First-principles data

compound; space group; case; theory; remark; result; lab value
nickel magnesium sulfide NiMgS2; P-4m2, #115; -; r2SCAN+rVV10; -; "DOS within ~0.4 eV of E_F 0.424 states/eV per atom; highest Γ-point phonon frequency of the simulation cell 485.2 cm-1"; -
copper oxide Cu2O; Pn-3m, #224; (111) plane strained biaxially by +1.5%; PET-MAD-S 1.6 (machine-learned potential); -; average volume per atom 12.8 A^3/atom; unstrained Cu2O (Pn-3m): volume 12.97 Å³/atom (diffraction)
BeCdSSe; Pmc21, #26; -; DFT-PBEsol; -; CBM effective mass 0.19 m₀; -
intermetallic Ca3ZnAl3Cd2; P-62m, #189; -; DFT-r2SCAN; -; computed bandgap energy 0.00 eV; -
hafnium niobium oxide HfNb2O7; Pa-3, #205; pressurized to 4 GPa; DFT-r2SCAN; without LO-TO splitting; highest Γ-point phonon frequency 1010 cm-1; -
Cu2HgSiS4; Pc, #7; +4.5% shear, axes [001] and [010]; DFT-PBEsol; without LO-TO splitting; highest Γ-point phonon frequency 503 cm-1; -
intermetallic TiRhCu2; P4/nmm, #129; -; MACE-MPA-0 (machine-learned potential); -; lowest zone-center optical phonon frequency (negative if imaginary) 77.41 cm-1; -
intermetallic RuPt2; P-3m1, #164; -; DFT-PBEsol; -; bulk elastic modulus 306 GPa; -
lithium calcium oxide Li2CaO2; P-3m1, #164; -; PET-OMat-S+D3(BJ) (machine-learned potential); -; "directionally averaged lattice thermal conductivity κ_L at room temperature 11.13 W m-1 K-1; lattice contribution to the thermal conductivity normal to the c axis at room temperature 11.82 W m-1 K-1; lattice thermal conductivity κ_L along c at room temperature 9.754 W m-1 K-1; mean phonon thermal conductivity κ_ph at room temperature, excluding phonon-isotope scattering 11.31 W m-1 K-1"; -
KNaCd2Bi2; P4mm; on the lattice of KNaMg2Bi2; LDA (VWN); -; DOS within ~0.2 eV of E_F 0.122 states/eV per atom; -
HgF2; Fm-3m; -; r2SCAN+D3(BJ); -; E_form -1.62 eV per atom; formation enthalpy -405 kJ/mol (298 K)
GaBrI2; C2/m, #12; -; DFT (LDA); without LO-TO splitting; highest Γ-point phonon frequency 276 cm-1; -
TiSi3O8; P-4, #81; -; rigid-ion Morse (force field); doubtful; average volume per atom 18.5 A^3/atom; -
Hg3Zn3Se4Te2; Cm, #8; -; DFT-r2SCAN; -; "cell length a 15.84 Å; b lattice parameter 4.290 Å; lattice parameter c 10.26 Å; crystal density 6.776 g cm⁻³; average nearest-neighbour interatomic distance 2.550 Å; conventional unit-cell parameter β 105.7 deg"; -
rubidium iron selenide RbFeSe2; I-4m2, #119; -; DFT-r2SCAN; "not the ground state; doubtful: it relaxed to a cell whose proportions differ from the given one's by over 8%"; "longitudinal sound speed in the polycrystalline material 3.489 km/s; polycrystalline transverse sound velocity 1.911 km/s; Debye characteristic temperature from elastic data 208.6 K"; -
Rb2Ca2SbBi; P4mm, #99; +1.5% axial strain in the [100] direction; LDA (VWN); -; computed bandgap energy 1.02 eV; -